With DFT (r2SCAN), we obtain for ScNi4Zn (F-43m) an enthalpy of formation of -0.38 eV atom⁻¹.

With r²SCAN+rVV10, we obtain for rhombohedral indium(II) selenide an enthalpy of formation of -0.65 eV atom⁻¹. When InSe (R3m) is measured, the formation enthalpy is -118 kJ/mol, or -0.6114 eV/atom (powder, 298 K, standard enthalpy from Barin's thermochemical tables).

With DFT (r2SCAN), we obtain for intermetallic ScIr₂Sn₂ (No. 164) an enthalpy of formation of -0.61 eV atom⁻¹.

With r²SCAN+U, we obtain for rubidium cobalt fluoride (Rb₄Co₃F₁₂) (No. 12) an enthalpy of formation of -2.62 eV atom⁻¹.

With DFT (r2SCAN), we obtain for BaKNbO₆Ti (No. 160) an enthalpy of formation of -3.09 eV atom⁻¹.

With hybrid DFT (HSE06), we obtain for La2HgThO6 (R-3m) an enthalpy of formation of -3.09 eV atom⁻¹.

With DFT-PBEsol, we obtain for zirconium aluminum oxide (Zr₃AlO) (No. 221) an enthalpy of formation of -1.26 eV atom⁻¹.

Calculations on intermetallic Mn₄FeCo₂ (No. 129) with DFT (r2SCAN) yield an enthalpy of formation of -0.16 eV atom⁻¹.

With DFT-PBE, we obtain for cerium silver silicide (CeAgSi₂) (No. 63) an enthalpy of formation of -0.51 eV atom⁻¹.

With DFT-PBE, we obtain for zirconium vanadium nitride (ZrV₄N₅) (No. 166) an enthalpy of formation of -1.06 eV atom⁻¹.

With DFT (r2SCAN), we obtain for intermetallic MgPtAl (No. 216) an enthalpy of formation of -0.78 eV atom⁻¹.

Calculations on Na₂Se₃Si (No. 40) with DFT (r2SCAN) yield an enthalpy of formation of -0.88 eV atom⁻¹.

With DFT-PBE, we obtain for magnesium disulfate (No. 2) an enthalpy of formation of -1.64 eV atom⁻¹.

With DFT (r2SCAN), we obtain for intermetallic Nb₂WPd (No. 65) an enthalpy of formation of -0.17 eV atom⁻¹.

With DFT (r2SCAN), we obtain for barium beryllium arsenide (Ba₂BeAs₂) (No. 64) an enthalpy of formation of -1.06 eV atom⁻¹.

Calculations on lithium osmium molybdenum oxide (LiOsMoO₆) (No. 146) with DFT (r2SCAN) yield an enthalpy of formation of -1.73 eV atom⁻¹.

With r²SCAN+rVV10, we obtain for Ba3P14 (C2/m) an enthalpy of formation of -0.52 eV atom⁻¹.

With DFT-PBE, we obtain for L12 AlPt₃ an enthalpy of formation of -0.68 eV atom⁻¹. Measurements on AlPt3 (P4/mbm) find a formation enthalpy of -280 kJ/mol (quoted from the de Boer 1988 and Pretorius 1991 compilations).

With DFT (r2SCAN), we obtain for Mn3CrS4 (C2/c) an enthalpy of formation of -1.01 eV atom⁻¹.

Calculations on AcBrTe (No. 62) with r²SCAN+D4 yield an enthalpy of formation of -2.15 eV atom⁻¹.

With DFT (r2SCAN), we obtain for strontium silver silicide (SrAgSi₃) (No. 107) an enthalpy of formation of -0.18 eV atom⁻¹.

Calculations on intermetallic NiPt₆Cu (No. 225) with DFT (r2SCAN) yield an enthalpy of formation of -0.11 eV atom⁻¹.

With HSEsol, we obtain for indium aluminum selenide (InAl₃Se₅) (No. 155) an enthalpy of formation of -0.87 eV atom⁻¹.

Calculations on rubidium palladium chromium fluoride (RbPdCrF₆) (No. 216) with DFT (r2SCAN) yield an enthalpy of formation of -2.53 eV atom⁻¹.

Calculations on intermetallic ThRuGa (No. 189) with DFT (r2SCAN) yield an enthalpy of formation of -0.65 eV atom⁻¹.

Calculations on Br₂ClK (No. 198) with DFT (r2SCAN) yield an enthalpy of formation of -1.12 eV atom⁻¹.

With DFT (r2SCAN), we obtain for iron rhodium carbide (FeRh₃C) (No. 221) an enthalpy of formation of 0.11 eV atom⁻¹.

With DFT (r2SCAN), we obtain for ordered In₀.₅Ga₀.₅S (No. 31) an enthalpy of formation of -0.69 eV atom⁻¹.

Calculations on B₄C₂MgN₂ (No. 64) with DFT (r2SCAN) yield an enthalpy of formation of -0.69 eV atom⁻¹.

Calculations on lithium aluminum boride (LiAl₂B₂) (No. 166) with DFT (r2SCAN) yield an enthalpy of formation of -0.10 eV atom⁻¹.

With r²SCAN+U, we obtain for Fe₂GeMnO₆ (No. 148) an enthalpy of formation of -1.82 eV atom⁻¹.

With r²SCAN+rVV10, we obtain for Cl₂HLa (No. 194) an enthalpy of formation of -2.17 eV atom⁻¹.